compound; space group; case; observed; theory; remark; calculated bandgap [eV]
wurtzite MgSe; P63mc; +1.2% biaxial strain in the (10-10) plane; unstrained MgSe (zinc blende, F-43m): band gap 4.05 eV (300 K); RS-DDH; -; 4.03
ordered Ge₀.₇₅Si₀.₂₅; R3m, #160; +2% biaxial strain parallel to (0001); -; HSE06; -; 0.63
ordered PbS₀.₇₅Te₀.₂₅; C2/m, #12; -; -; HSEsol; -; 0.75
Ba2AuTlO4; P4/mmm; -; -; PBEsol; -; 0.00
tetragonal GeS₂; I4̄2d, #122; in the SiS₂ lattice; unstrained GeS2 (amorphous): optical gap 3.07 eV (298 K, Tauc gap); HSE06; -; 3.52
SrGeNb₂O₈; C2/m, #12; -3% biaxial strain parallel to (001); -; r2SCAN; -; 4.40
Pt4NiHg; P4/mmm; -; -; r2SCAN; -; 0.00
Na₂InSbBr₆; R3, #146; -; -; TASK; -; 2.80
La₂Ni₄ZnGe₃; P4̄m2, #115; in the La₂Rh₄ZnGe₃ lattice; -; optB88-vdW; -; 0.00
Ga₂GeS; I4̄2d, #122; -; -; HSE06; -; 1.46
HfCo₃Zn₂; P4/mmm, #123; -; -; HSEsol; doubtful: the cell isn't fully relaxed; 0.00
LaSCl; Pnma, #62; -; -; evGW0@r2SCAN; -; 3.54
ordered Sc₀.₂In₀.₆Ga₀.₂N; R3m, #160; -; -; evGW0@r2SCAN; -; 1.07
SrAu3Zn2; P6/mmm; -; -; rMS-RPBEl; -; 0.00
Hf₃WSe₅Te₃; P3m1, #156; -; -; HSE06; -; 0.00
BaMgPH; P3m1; -; -; mBEEF; -; 2.47
Cr₂MoVN₄; P3m1, #156; +0.8% biaxial strain parallel to (0001); -; HSEsol+SOC; -; 0.00
rock-salt ZrC; Fm-3m; -; -; WC; -; 0.00
CdZn3TeSe3; Pm; -; -; MN15; -; 2.81
Na₂CuAg₃Cl₆; C2, #5; -; -; PBEsol; -; 1.04
wolframite-type GaTaO₄; -; -; band gap 4.61 eV (powder, diffuse reflectance); LDA (VWN); -; 3.44
Ge₅C₃; I4̄2m, #121; in the Si₅C₃ lattice; -; SCAN+rVV10; -; 0.38
Sc₂HfAu; P4/mmm, #123; -; -; PBEsol; -; 0.00
SrAuSn; P4/nmm, #129; in the SrRhSn lattice; -; BEEF-vdW; -; 0.00
Ta3NbV2N6; P-6; -; -; HSE06; -; 0.00
Ag₆InSn; P6̄m2, #187; -; -; HSE06; -; 0.00
Na₂AgInSe₂; P6̄m2, #187; -; -; HSE06; -; 0.00
TiVC; I-42d; -; -; HSE06; -; 0.00
Rb₂MgH₄; I4/mmm, #139; -; -; r2SCAN; -; 3.80
Ca₃ZnO₄; Pm, #6; -; -; r2SCAN+D3(BJ)-ATM; -; 2.47
Zr₃TiN; Pm3̄m, #221; -; -; HSE06; -; 0.00
Ba₃InN; Pm3̄m, #221; -; -; LDA; -; 0.00